Simulation summary

According to DFT (PBEsol), gamma-lithium aluminium oxide has a theoretical band-gap energy of 4.63 eV.

According to DFT (r2SCAN), a (111) slab of face-centered cubic elemental tin (11.2 Å film) has a theoretical band-gap energy of 0.00 eV. In the lab, bulk Sn (Fd-3m) shows a band gap of 0 eV (at an unstated temperature).

At the B3LYP level, diamond-cubic germanium in Fd-3m, cubic (remark: doubtful: the run may have ended in a false, metastable or unconverged electronic or spin state) shows a theoretical band-gap energy of 0.00 eV.

According to DFT (PBEsol), GdY in P-6m2, hexagonal has a theoretical band-gap energy of 0.00 eV.